Computed values

1. α-tin monoxide (P4/nmm, No. 129), 2D form, 4 layers: PBEsol ionisation energy 4.29 eV [experiment: SnO (P4/nmm): ionisation energy 4.65 eV (film, p-type, measured in air, photoelectron spectroscopy in air)]
2. cobalt disilicide, film with its surfaces parallel to the (111) planes, about 9 Å thick: PBEsol unit cell dimension a 3.756 angstrom, mean nearest-neighbor separation 2.286 angstrom
3. Cd2Zn4Se3Te3 (P3m1, No. 156), neutral zinc vacancy (site 2 of 4), 36-atom cell, from the pure elements: PBEsol defect formation energy 2.30 eV
4. CoAg(11-20) slab (P-6m2, No. 187), 8.1 Å film: PBE surface formation energy 0.88 J m⁻²
5. Cs2LiSbI6 (Amm2): PET-OMat-S (machine-learned potential) atomic volume 46.9 Å³/atom
6. SnSb2Te4 (R-3m, No. 166): rev-vdW-DF2 formation enthalpy -0.18 eV per atom [experiment: formation enthalpy -143.6 kJ/mol (powder, 298 K, EMF of concentration cells)]
7. LiBeIrCu (F-43m, No. 216), zinc-for-copper substitution, 1 in 8: r2SCAN density of electronic states g(E) within roughly 0.4 eV on either side of the Fermi level 0.233 states/eV per atom
8. Al4P3As(11-20) slab (R3m, No. 160), 9.8 Å film: PBE calculated energy band gap 0.94 eV